Simulation summary

| compound | symmetry | case | experiment | method | result |
|---|---|---|---|---|---|
| CoTaP | Pnma | - | - | r²SCAN | maximum magnetic moment on an individual atom 0.71 μB; Js 0.23 T; Fermi-level spin polarization magnitude 12 %; min(E_non-FM) − EFM 19 meV per magnetic atom |
| L21 SnFeRu2 | - | - | volume 14.91 Å³/atom (diffraction) | GGA-PBE | volume per atom 15.1 Å3/atom |
| Y2MgSe4 | Fd-3m | ion: Mg, by: vacancy, directions: 1 | - | a learned potential (on structures that it relaxed and DFT didn't) | Mg vacancy migration barrier from a machine-learned potential 0.39 eV |
| Sr4Cu3ScO8 | P4/mnc | - | - | r²SCAN | maximum magnetic moment on an individual atom 0.43 μB; Js 0.00 T; min(E_non-FM) − EFM -61 meV per magnetic atom |
| Sc2B3C9 | Pm | - | - | GGA-PBE | volume per atom 9.2 Å3/atom |
| arsenious oxide (As2O3) | Fdd2 | - | As2O3 (P21/c): volume 15.41 Å³/atom (diffraction) | r2SCAN+D4 | volume per atom 16.5 Å3/atom |
| Hg6B8O15 | P2/c | compare: mixture | - | RPBE against the same mixture | energy above the competing-phase mixture (RPBE) -6 meV/atom |
| SnPbCs2Te4 | I-42m | - | - | r2SCAN+rVV10 | ΔEf -0.77 eV per atom |